First-principles data

MACE-MPA-0 (machine-learned potential) predicts that La2Bi (I4/mmm) has a formation energy of -0.76 eV per atom.

PBEsol predicts that rhombohedral BiFeO₃ (R3c) (-2% isotropic strain within the (112̄0) plane) has a volume of 11.8 Å³ per atom. Measurements on unstrained BiFeO3 (R3c) find a volume of 12.46 Å³/atom (298 K, diffraction).

PBEsol predicts that the chromium boride Cr₂B (Fddd) (uniaxial strain ∥ [100]: +3%) has a volume of 9.3 Å³ per atom. Measurements on unstrained Cr2B (I4/mcm) find a volume of 9.67 Å³/atom (diffraction).

PBEsol predicts that Cd₃Be₂STe₄ (Cm) has a formation energy of -0.40 eV per atom.

LDA gives the lithium chromium sulfide LiCrS₂ (P3̄m1) (lattice parameters set to LiCrSe₂ values) a net magnetic moment of 0.75 μB per atom.

HSE06 predicts that Fe2Mn (C2/m) (+3% uniaxial strain along [010]) has a theoretical band gap of 0.00 eV.

LDA+U predicts that H₄NiO₂F₂ (C2/m) has a theoretical band gap of 3.65 eV.

MACE-MPA-0 (machine-learned potential) gives the lanthanum lutetium oxide LaLuO₃ (P3m1) a volume of 14.7 Å³ per atom.

PBEsol gives the cadmium titanium tin oxide Cd₂Ti₂SnO₈ (C2/m) a formation energy of -2.17 eV per atom.

r2SCAN predicts that HfZr2Cu (P4/mmm) has a lowest optical phonon at the zone centre (negative if imaginary) of 96.99 cm⁻¹.

BEEF-vdW predicts that AuCuIn2 (P-6m2) has a density of states within about 0.2 eV of the Fermi level of 0.406 states/eV per atom.

rVV10 gives the In-Sn compound InSn₃ (I4̄2d) (remark: doubtful: the k-mesh, or the interpolation on it, may be too coarse) a density of states within about 0.2 eV of the Fermi level of 0.508 states/eV per atom.

r2SCAN predicts that PdCo4 (C2/m) has a mean distance from the Co site to its 12 nearest neighbours of 2.542 Å.

r2SCAN gives Sr₂NCl (R3̄m) a density of 4.039 g/cm³, a mean distance to the nearest neighbour of 2.746 Å, a lattice constant a of 3.893 Å, a lattice constant c of 21.12 Å and a mean distance from the Sr site to its 3 nearest neighbours of 2.619 Å. In experiments on it, a = 3.889, c = 20.898 Å (diffraction).

PBEsol predicts that the Ag-Cd compound AgCd₅ (P4/mmm) has a volume of 20.0 Å³ per atom.

PBEsol predicts that VSn₃S₆Se₂ (C2) has a formation energy of -0.45 eV per atom.